First-principles data

The (100) surface of FeRh2Sn (space group I4/mmm) (6.1 Å film) was studied in PBEsol, where its net spin moment equals 0.94 Bohr magnetons per atom.
Within HSE06, monoclinic In2MnHfTiS6 (space group C2) is found to have a net spin moment of 0.45 Bohr magnetons per atom.
The (010) facet of orthorhombic NpPt (space group Cmcm) (slab thickness = 10.3 Å) was studied in rMS-RPBEl, where its net spin moment equals 2.02 Bohr magnetons per atom.
Within LDA, the (001) facet of orthorhombic BiFeO3 (slab thickness = 8.1 Å) (remark: not the ground state) is found to have a net spin moment of 0.78 Bohr magnetons per atom.
The (11-20) facet of trigonal V2SnO6 (space group P-31m) (slab thickness = 9.7 Å) was studied in LDA, where its net spin moment equals 0.10 Bohr magnetons per atom.
Within PBEsol, the (110) facet of tetragonal Ru3CoNiAl5 (space group P4mm) (slab thickness = 4.2 Å) is found to have a net spin moment of 0.16 Bohr magnetons per atom.
Within HSE06, monoclinic Ag3Co3Al2 (space group Pm) is found to have a net spin moment of 0.62 Bohr magnetons per atom.
Within r2SCAN+SOC, cubic ScHfIrCo (space group F-43m) is found to have a net spin moment of 0.26 Bohr magnetons per atom.
double perovskite Ca2FeReO6 was studied in r2SCAN (remark: doubtful), where its net spin moment equals 0.30 Bohr magnetons per atom. Experimentally, Ca2FeReO6 (P21/c) has a saturation moment per atom of 0.312 μB (polycrystal, 4 K, extraction magnetometry at 30 T).
Within vdW-DF2, rhombohedral Pd2Ni3 (space group R-3m) is found to have a net spin moment of 0.50 Bohr magnetons per atom.
Within r2SCAN, the (11-20) facet of rhombohedral Eu2PBr (space group R-3m) (slab thickness = 6.3 Å) is found to have a net spin moment of 3.50 Bohr magnetons per atom.
Within HSEsol, a (001) film of PtCu2 (about 11 Å thick, with Ni for the outermost Cu) is found to have a net spin moment of 0.19 Bohr magnetons per atom.
The (111) facet of fcc Ni (slab thickness = 6.0 Å) was studied in LDA, where its net spin moment equals 0.65 Bohr magnetons per atom.
Within HSE06, rhombohedral PdNi3 (space group R-3m) is found to have a net spin moment of 0.67 Bohr magnetons per atom. As measured, Ni0.75Pd0.25 (alloy, Fm-3m) has a saturation moment per atom of 0.59 μB.
Within LDA, trigonal RuPt2O6 (space group P-31m) is found to have a net spin moment of 0.19 Bohr magnetons per atom.
CoPd5 (space group Cmmm) was studied in LDA, where its net spin moment equals 0.61 Bohr magnetons per atom.
The (001) facet of tetragonal Ta2TiO6 (space group P42/mnm) (slab thickness = 13.3 Å) was studied in r2SCAN, where its net spin moment equals 0.07 Bohr magnetons per atom.
cubic FeIrMnAl (space group F-43m) was studied in LDA, where its net spin moment equals 0.68 Bohr magnetons per atom.
Within LDA (VWN), the (0001) facet of rhombohedral Fe2CoNi2 (space group R-3m) (slab thickness = 10.1 Å) is found to have a net spin moment of 1.58 Bohr magnetons per atom.
A (110) film of Co2ZnSi (about 11 Å thick (on the ordered crystal's own axes), with Ni for the outermost Co) was studied in PBEsol, where its net spin moment equals 0.02 Bohr magnetons per atom.
The (110) facet of cubic YFeF6 (space group Fm-3m) (slab thickness = 8.7 Å) was studied in HSE06, where its net spin moment equals 0.62 Bohr magnetons per atom.
The (010) surface of HfVO4 (space group P2/c) (10.2 Å film) was studied in PBEsol, where its net spin moment equals 0.17 Bohr magnetons per atom.
FePd2Pt2 (space group Cm) was studied in PBEsol, where its net spin moment equals 0.83 Bohr magnetons per atom.
The (001) facet of monoclinic Fe4Pt3Pd2 (space group C2/m) (slab thickness = 7.7 Å) was studied in r2SCAN, where its net spin moment equals 1.69 Bohr magnetons per atom.
A film, in (11-20) orientation, of GdB2 (~8 Å thick, outermost Gd replaced by Y) was studied in r2SCAN, where its net spin moment equals 1.45 Bohr magnetons per atom.
rhombohedral ScCrAs2 (space group R-3m) was studied in LDA+SOC, where its net spin moment equals 0.66 Bohr magnetons per atom.
Within r2SCAN, the (110) facet of tetragonal Mn2FePdNi2 (space group P4mm) (slab thickness = 7.7 Å) is found to have a net spin moment of 2.18 Bohr magnetons per atom.
Within LDA, brucite-type H2CoO2 is found to have a net spin moment of 0.60 Bohr magnetons per atom.
tetragonal TbTi2Ga4 (space group I4/mmm) was studied in PBEsol, where its net spin moment equals 0.85 Bohr magnetons per atom.
The (100) facet of tetragonal RuPd2NiGe2 (space group P42/nmc) (slab thickness = 3.7 Å) was studied in PBEsol, where its net spin moment equals 0.13 Bohr magnetons per atom.
Within PBEsol+SOC, the (010) facet of orthorhombic LaYCo2 (space group Amm2) (slab thickness = 4.0 Å) is found to have a net spin moment of 0.32 Bohr magnetons per atom.
The (0001) facet of trigonal Fe2Ga3 (space group P-3m1) (slab thickness = 4.9 Å) was studied in r2SCAN, where its net spin moment equals 0.73 Bohr magnetons per atom.